DFT results

Task: estimate the rev-vdW-DF2 result for B₆O in R3̄m.
Answer: lattice constant a 5.383 Å and lattice constant c 12.279 Å
Experimentally, it has a = 5.385, c = 12.32 Å (rhombohedral, alpha-boron related, hexagonal setting, powder X-ray diffraction).

Task: estimate the B3LYP result for bixbyite In₂O₃ in Ia3̄.
Answer: calculated band gap 2.74 eV
When it is measured, the band gap is 2.8 eV (cubic).

Task: estimate the r²SCANh result for LiGaO₂ in Pna2₁ (single point on the r2SCAN geometry).
Answer: calculated least direct gap 4.85 eV
Measurements on it find a band gap of 5.6 eV (orthorhombic).

Q: What does PBE+D3 give for chalcopyrite CuGaSe₂?
A: The elastic constant C33 is 91.8 GPa, the elastic constant C44 is 40.6 GPa and the elastic constant C66 is 41.3 GPa.